Simulation summary

We ran HISS on ordered Sn0.5Ge0.5Se0.5Te0.5 [Cc, #9] and found that its calculated minimum direct energy gap is 0.389 eV.
We ran PBEsol on the (11-20) ZnAl4As4Se surface [R3m, #160] (thickness t = 8.0 Å) and found that its calculated minimum direct energy gap is 1.361 eV.
We ran HSE03+SOC on the (100) surface of BiInSe3 [Pnma] (9.8 Å film) and found that its calculated minimum direct energy gap is 1.412 eV.
When the (100) surface of Cs2NiH4 [I4/mmm] (15.2 Å film) is calculated with HSE06, the calculated minimum direct energy gap is 2.686 eV.
When a two-dimensional structure of SnPt3S2Se6 [Pm, #6] (2-layer stack) is calculated with HSE06+D3, the calculated minimum direct energy gap is 1.614 eV.
We ran HSE06 on the (11-20) MgBeZnTe3 surface [P3m1, #156] (thickness t = 4.2 Å) and found that its calculated minimum direct energy gap is 3.025 eV.
When the (110) surface of Al2GeTe [I-42d] (19.0 Å film) is calculated with HSE06, the calculated minimum direct energy gap is 1.439 eV.
We ran MS0 on the (1 0 0) CuGa2AsTe2 surface [I-4m2, #119] (thickness t = 8.3 Å) (remark: doubtful: the gap is so narrow that the bands may be crossed or inverted) and found that its calculated minimum direct energy gap is 0.048 eV.
When a two-dimensional structure of GeP (germanium monophosphide) [P-3m1, #164] (3-layer stack) is calculated with HSE06+D3(BJ), the calculated minimum direct energy gap is 1.042 eV. Experiment gives bulk GeP (C2/m) a band gap of 0.9 eV.
When the (0 1 0) Mg2CdO3 surface [Cc, #9] (thickness t = 10.1 Å) is calculated with r2SCAN, the calculated minimum direct energy gap is 2.376 eV.
When the (1 1 0) wolframite-type scandium orthotantalate surface (thickness t = 11.0 Å) is calculated with HSE03, the calculated minimum direct energy gap is 4.648 eV.
We ran r2SCAN on the (1 0 0) GaAlNAs surface [Pmn21, #31] (thickness t = 3.5 Å) and found that its calculated minimum direct energy gap is 2.536 eV.
We ran r2SCAN on the (11-20) Ba2AuN surface [R-3m, #166] (thickness t = 10.0 Å) and found that its calculated minimum direct energy gap is 0.617 eV.
We ran LDA on a two-dimensional structure of Sb6S3Se2Te4 [Cm, #8] (2-layer stack) and found that its calculated minimum direct energy gap is 0.473 eV.
When MgAc2O4 [I4/mmm, #139] is calculated with HSE06, the calculated minimum direct energy gap is 4.078 eV and the harmonic mean of the directional hole effective masses is 1.354 m0.
When the (001) surface of Tl2HgBr4 [C2/m] (22.2 Å film) is calculated with PBEsol, the calculated minimum direct energy gap is 1.850 eV.